Computed values

## monoclinic TaNi3
rev-vdW-DF2 results
Ni spin magnetic moment ms: 0.00 μB

## tetragonal Ni3P (space group I-4, No. 82)
r2SCAN results
Ni spin magnetic moment ms: 0.00 μB

## Heusler Ni2MnSn
OFR2 results
Ni spin magnetic moment ms: 0.27 μB
Mn spin magnetic moment ms: 3.59 μB

## face-centered cubic Ni
optB88-vdW results
Ni spin magnetic moment ms: 0.64 μB
observed: ordered moment = 0.6 μB (for Ni, reduced to saturation at 0 K)

## rutile NiF2 (space group P42/mnm)
HSE06 results
Ni spin magnetic moment ms: 1.76 μB
observed: ordered moment = 2 μB (rutile, for Ni)

## monoclinic NiSO4·H2O (space group C2/c, No. 15)
PBEsol results
Ni spin magnetic moment ms: 1.57 μB

## hexagonal Yb2Ni12P7 (space group P-6, No. 174)
HSEsol results
Ni spin magnetic moment ms: 0.26 μB

## Ni2SiO4 (space group Fd-3m)
r²SCAN+rVV10 results
Ni spin magnetic moment ms: 1.65 μB
observed: Ni2SiO4 (Pnma): ordered moment = 2.08 μB (for Ni, the larger of two sites' moments, at 2 K, by neutron diffraction, on a powder)